DFT results

| Compound | Symmetry | Case | measured | Method | Remark | Computed VBM–CBM gap [eV] |
|---|---|---|---|---|---|---|
| BiSbS3 | C2/m, #12 | sheet, 1-layer | - | HSEsol | - | 1.9 |
| Y2GaInN4 | R-3m, #166 | (11-20)-oriented surface, slab thickness = 8.4 Å | - | HSEsol | - | 1.7 |
| MgTe3 | P-421m, #113 | - | - | RPBE | - | 0.5 |
| 1T-SnSSe | - | sheet, 1-layer | SnSSe (alloy, P-3m1): band gap 1.59 eV (nanostructure, diffuse reflectance) | HSE06@PBE | - | 1.6 |
| Sr3AsBr3 | Pm-3m, #221 | - | - | GW (G0W0 from PBE) | - | 2.7 |
| SnSiO4 | P-421m | (100) surface, 6.8 Å film | - | PBE | - | 2.0 |
| SrPd2As2 | P4/nmm, #129 | (100)-oriented surface, slab thickness = 4.5 Å | bulk SrPd2As2 (I4/mmm): band gap 0 eV (a metal, no gap) | optB86b-vdW | - | 0.0 |
| InAlSb2 | P3m1, #156 | - | - | WC | - | 0.3 |
| Al3PAsSb | P3m1, #156 | - | - | PBE+D3(BJ) | - | 0.5 |
| WZ AlAs | - | (11-20)-oriented surface, slab thickness = 4.0 Å | bulk AlAs (F-43m): band gap 2.16 eV (approximate) | MS2 | - | 2.3 |
| MoReS2Te2 | Imm2, #44 | (110)-oriented surface, slab thickness = 10.1 Å | - | PBEsol | - | 0.1 |
| SrLi4CTe | R3m, #160 | (11-20)-oriented surface, slab thickness = 10.6 Å | - | PBEsol | doubtful: the gap is so narrow that the bands may be crossed or inverted | 0.1 |